First-principles data

DFT-PBE predicts that a (100)-oriented surface of PtZnAl4 (I422) (6.1 Å film) has a work function of 4.39 eV.
DFT-PBE predicts that a (11-20)-oriented surface of ordered ZnS0.5Se0.5 (R3m) (7.9 Å film) has a specific surface energy of 0.33 J/m².
PET-OMAD-S (machine-learned potential) gives a (110)-oriented surface of PdPtS2 (Pmm2) (15.1 Å film) a specific surface energy of 0.88 J/m².
DFT-PBEsol gives a neutral vacancy on the Hf sublattice (V_Hf) in ordered Hf0.5Zr0.5Si (Pmn21) (32-atom cell) an avg. 1NN radial relaxation around the defect (+ outward, − inward) of -0.078 Å and a largest host-atom relaxation distance of 0.115 Å.
DFT-PBEsol gives a (10-10)-oriented surface of NaSrAs (P-62m) (6.7 Å film) a mean nearest-neighbor separation of 2.940 Å, a slab thickness between the outermost nuclei of 5.425 Å and a min. internuclear distance of 2.887 Å.
Measurements on In0.5Ga1.5O3 (alloy, monoclinic beta-Ga2O3 type (dominant), C2/m) find a band gap of 4.55 eV (film). DFT-HSE06 predicts that ordered In0.5Ga1.5O3 (R3) has a calculated band-gap energy of 3.56 eV.
DFT-HSE06 predicts that a (010)-oriented surface of Ge5SSe2Te2 (Cm) (4.0 Å film) has a calculated minimum direct energy gap of 1.569 eV.
DFT-r2SCAN gives a (11-20)-oriented surface of ordered PbS0.5Se0.5 (R-3m) (4.2 Å film) (remark: doubtful: it includes the strain energy of another functional's geometry) a specific surface energy of 0.23 J/m².